{"compound": "PdNiSi", "space_group": "P-62m", "system": "+2% biaxial strain in the (11-20) plane", "method": "PBE", "cell volume per atom [Å³/atom]": 13.0}
{"compound": "TiGeS2Se2", "system": "nanosheet, with the lattice vectors of SnGeS2Se2", "method": "revPBE", "vacuum work function [eV]": 6.13}
{"compound": "ordered ScGa0.5Al0.5O3", "space_group": "No. 146", "system": "external pressure of 10 GPa", "method": "PBEsol", "remark": "doubtful", "hole effective mass mh* harmonically averaged over directions [m₀]": 1.108}
{"compound": "ordered Cd0.5Hg0.5S0.5Te0.5", "space_group": "No. 160", "method": "Stillinger-Weber (force field)", "G_VRH [GPa]": 20.70, "Young's modulus E in the Hill approximation [GPa]": 54.71, "C11 [GPa]": 79.93, "C12 [GPa]": 38.37, "C13 [GPa]": 34.37, "C33 [GPa]": 85.61}
{"compound": "CaZn2P2", "space_group": "No. 164", "system": "-3% equibiaxial strain in (10-10)", "method": "MACE-MPA-0+D3(BJ) (machine-learned potential)", "lowest q = 0 optical phonon frequency ν_opt (minus sign if imaginary) [cm-1]": 103.2}
{"compound": "La3Ti2N3O4", "space_group": "I-4m2", "method": "LAK", "remark": "doubtful: it includes the strain energy of another functional's geometry", "ΔHf [eV atom⁻¹]": -2.81}
{"compound": "PbGe2SnTe5", "space_group": "P3m1", "method": "PBE", "remark": "doubtful: it includes the strain energy of another functional's geometry", "ΔHf [eV atom⁻¹]": -0.15}
{"compound": "ordered MgS0.25Se0.75", "space_group": "No. 156", "method": "PET-MAD-S 1.6 (machine-learned potential)", "ΔHf [eV atom⁻¹]": -1.52}
{"compound": "Tl2MnC2O6", "space_group": "No. 148", "method": "PBE+U", "maximum site-projected spin moment [μB]": 4.650}
{"compound": "Co3Cu4", "space_group": "No. 166", "system": "+2% equibiaxial strain in (0001)", "method": "PET-OMat-S (machine-learned potential)", "cell volume per atom [Å³/atom]": 11.7}
{"compound": "SnReS2Se2", "space_group": "No. 156", "method": "PBE+D3(BJ)", "unit-cell parameter a [Å]": 3.487, "unit cell dimension c [Å]": 11.90, "density [g/cm3]": 6.983, "mean NN distance [Å]": 2.545}
{"compound": "layered LiCoO2", "system": "+3% equibiaxial strain in (0001)", "method": "PBE", "E_strain [meV atom⁻¹]": 17.21, "mean in-plane stress (negative in compression) [GPa]": 11.14}
{"compound": "AuInF4", "space_group": "No. 65", "method": "r2SCAN", "calculated VBM–CBM gap [eV]": 0.30}
{"compound": "defect chalcopyrite CdGa2Te4", "system": "uniaxial [001] strain of -0.75%", "method": "SevenNet-0 (machine-learned potential)", "cell volume per atom [Å³/atom]": 33.5, "expt.": "unstrained CdGa2Te4 (I-4): volume 31.32 Å³/atom (diffraction)"}
{"compound": "monoclinic HfO2", "method": "MACE-MPA-0+D3(BJ) (machine-learned potential)", "energy difference ΔE with respect to the fluorite structure [meV atom⁻¹]": -55.07}
{"compound": "Mn2Fe2PtNi5", "space_group": "No. 99", "system": "+1% axial strain along [001] at fixed cross-section", "method": "RPBE", "magnetic moment per atom [Bohr magnetons per atom]": 1.62}
{"compound": "NaNbCl6", "system": "nanosheet, ε_biax = +1.5% in plane", "method": "PBE", "E_vac − E_VBM [eV]": 7.74}
{"compound": "CoZnOSe", "space_group": "No. 156", "system": "with the lattice vectors of CoZnOS", "method": "PBEsol", "magnetic moment per atom [Bohr magnetons per atom]": 0.69}
{"compound": "ordered Al0.5In0.5N", "space_group": "No. 166", "system": "+2.25% axial strain along [0001] at fixed cross-section", "method": "LDA", "mean NN distance [Å]": 2.139, "min. Al–1NN distance [Å]": 2.088, "longest Al–X distance (X = first-shell neighbor) [Å]": 2.088}
{"compound": "YScInN3", "space_group": "P3m1", "method": "MACE-MPA-0 (machine-learned potential)", "C44 [GPa]": 81.92}
{"compound": "TiS2", "space_group": "No. 164", "system": "-1.5% equibiaxial strain in (0001)", "method": "PBE+D3(BJ)", "unit-cell parameter a [Å]": 3.311, "unit cell dimension c [Å]": 5.533, "density [g/cm3]": 3.540, "mean NN distance [Å]": 2.400, "min. Ti–1NN distance [Å]": 2.400, "longest Ti–X distance (X = first-shell neighbor) [Å]": 2.400, "expt.": "unstrained TiS2 (CdI2 type, P-3m1): a = 3.412 Å, density 3.242 g/cm³ (single crystal, measured density)"}
{"compound": "monoclinic Ba2BiTaO6", "system": "-1% equibiaxial strain in (100)", "method": "WC", "E_strain [meV atom⁻¹]": 2.912, "mean in-plane stress (negative in compression) [GPa]": -3.016}
{"compound": "ordered Ta0.5Nb0.5SeSI2", "system": "nanosheet, uniaxially strained in-plane by +1.5%, normal to a shortest lattice vector", "method": "PBE", "electron affinity χ [eV]": 3.62}
{"compound": "Gd2TiN3", "space_group": "Immm", "system": "+1% biaxial strain in the (100) plane", "method": "PBEsol", "longest Ti–X distance (X = first-shell neighbor) [Å]": 2.382, "out-of-plane strain ε⊥ for the (100) orientation [%]": -0.582}